{"formula": "Bi₂SiO₅ (bismuth metasilicate)", "sg": "Cmc2₁", "case": "sheared by +1.2% between the [001] and [010] axes", "xc": "HSE", "computed minimum vertical band gap [eV]": 4.020}
{"formula": "ZnAs (zinc monoarsenide)", "sg": "Pbca", "xc": "HLE17", "computed minimum vertical band gap [eV]": 1.026}
{"formula": "LaTeF", "sg": "P-6m2", "xc": "HSE", "computed minimum vertical band gap [eV]": 1.406}
{"formula": "calcium magnesium hafnium oxide (CaMgHf₂O₆)", "sg": "Imm2", "xc": "HSE", "computed minimum vertical band gap [eV]": 5.450, "orientationally averaged effective hole mass (harmonic average) [m_e]": 1.090}
{"formula": "SnGe₂S₅Te", "sg": "P1", "xc": "HISS+SOC", "computed minimum vertical band gap [eV]": 1.299}
{"formula": "ordered SrS₀.₇₅Se₀.₂₅", "sg": "Pm-3m", "xc": "SCAN+rVV10", "computed minimum vertical band gap [eV]": 2.777}
{"formula": "YAlPAs", "sg": "Cc", "xc": "r²SCAN50", "remark": "doubtful", "computed minimum vertical band gap [eV]": 2.391}
{"formula": "cubic perovskite strontium metasilicate", "case": "ε_[110] = -0.8%, uniaxial", "xc": "r²SCAN", "computed minimum vertical band gap [eV]": 4.441}
{"formula": "PbSiS₂Se₂", "sg": "C2", "xc": "r²SCAN", "computed minimum vertical band gap [eV]": 0.919}
{"formula": "Al₃NP₂", "sg": "P6₃mc", "xc": "HSEsol", "computed minimum vertical band gap [eV]": 0.861}
{"formula": "francium yttrium selenide (FrYSe₂)", "sg": "R-3m", "case": "ε_[11-20] = -0.8%, uniaxial", "xc": "HSE", "computed minimum vertical band gap [eV]": 2.962, "E_strained − E_unstrained [meV per atom]": 0.369, "uniaxial tensile stress (negative in compression) [GPa]": -0.437}
{"formula": "ordered Sc₂Se₁.₅S₀.₅Te", "sg": "C2", "case": "under biaxial strain of +2% in the (010) plane", "xc": "HSE", "computed minimum vertical band gap [eV]": 1.793, "E_strained − E_unstrained [meV per atom]": 7.929, "half-trace of the in-plane stress tensor (compression negative) [GPa]": 2.333}
{"formula": "indium aluminum nitride (In₂AlN₃)", "sg": "P-3m1", "case": "under biaxial strain of +2.4% in the (0001) plane", "xc": "HSEsol", "computed minimum vertical band gap [eV]": 2.030}
{"formula": "SeO₃ (selenium trioxide)", "sg": "Pnna", "xc": "HSE", "computed minimum vertical band gap [eV]": 2.813}
{"formula": "ordered Cd₀.₅Hg₀.₂₅Zn₀.₂₅Se₀.₇₅S₀.₂₅", "sg": "Pmm2", "xc": "M06-SX", "computed minimum vertical band gap [eV]": 1.288}
{"formula": "ordered Ga₀.₅Al₀.₅N", "sg": "Cm", "case": "uniaxial strain ∥ [100]: +2.25%, transverse dimensions constant", "xc": "DD-r²SCANH", "computed minimum vertical band gap [eV]": 4.794}
{"formula": "beryllium zinc selenide (Be₂Zn₃Se₅)", "sg": "R3m", "xc": "HSE", "computed minimum vertical band gap [eV]": 2.979}
{"formula": "KBrCl₂", "sg": "P6₃/mmc", "xc": "HSE", "computed minimum vertical band gap [eV]": 3.696}
{"formula": "scandium indium nitride (Sc₂InN₃)", "sg": "Immm", "case": "ε_[100] = +3%, uniaxial", "xc": "r²SCAN", "computed minimum vertical band gap [eV]": 2.015}
{"formula": "ordered Cs₀.₂₅Rb₀.₅Li₀.₂₅F", "sg": "Imm2", "xc": "PBE0", "computed minimum vertical band gap [eV]": 7.769, "modulus of rigidity (Hill average) [GPa]": 8.67, "Hill Young's modulus EH [GPa]": 23.45, "Poisson's ratio (Hill)": 0.353, "vL (polycrystal) [km s⁻¹]": 3.138, "aggregate shear-wave velocity VS [km s⁻¹]": 1.497}
{"formula": "MgLa2SiO6", "sg": "I4/m", "xc": "WC", "computed minimum vertical band gap [eV]": 3.576}
{"formula": "ordered MgS₀.₅Te₀.₅", "sg": "R3m", "xc": "HSE", "computed minimum vertical band gap [eV]": 2.329}
{"formula": "CdGaAsS", "sg": "R3m", "xc": "GGA-PBEsol", "computed minimum vertical band gap [eV]": 0.507}
{"formula": "YInGe₂O₇", "sg": "C2", "case": "under biaxial strain of +2% in the (001) plane, other dimensions fixed", "xc": "HISS", "computed minimum vertical band gap [eV]": 5.473}
{"formula": "rhombohedral potassium niobate", "case": "under biaxial strain of -2% in the (11-20) plane", "xc": "HSE", "computed minimum vertical band gap [eV]": 4.271}
{"formula": "In₂Ga₅As₆Sb", "sg": "R3m", "xc": "HSE", "computed minimum vertical band gap [eV]": 0.270}
{"formula": "GeS₂ (germanium disulfide)", "sg": "P3₁21", "case": "under biaxial strain of -0.75% in the (0001) plane", "xc": "optB88-vdW", "computed minimum vertical band gap [eV]": 1.766}
{"formula": "ZnTiF₆ (zinc hexafluorotitanate)", "sg": "Fm-3m", "xc": "HSE", "computed minimum vertical band gap [eV]": 6.865}
{"formula": "HfO₂ (hafnium oxide)", "sg": "P4₂/nmc", "observed": "HfO2 (monoclinic, P21/c): smallest direct gap 5.61 eV (powder, 300 K, diffuse reflectance)", "xc": "HSE", "computed minimum vertical band gap [eV]": 6.449}
{"formula": "PbO₂ (lead dioxide)", "sg": "I4₁/amd", "xc": "HSE", "computed minimum vertical band gap [eV]": 1.396}
{"formula": "Ti-Ir-Mg-Al compound TiIrMgAl", "sg": "F-43m", "case": "in the TiIrZnAl lattice", "xc": "r²SCAN", "computed minimum vertical band gap [eV]": 1.572}
{"formula": "zinc blende gallium nitride", "case": "under biaxial strain of +3% in the (110) plane", "observed": "unstrained GaN (zincblende, F-43m): band gap 3.3 eV (low temperature)", "xc": "PBEsol+D3(BJ)", "computed minimum vertical band gap [eV]": 1.107}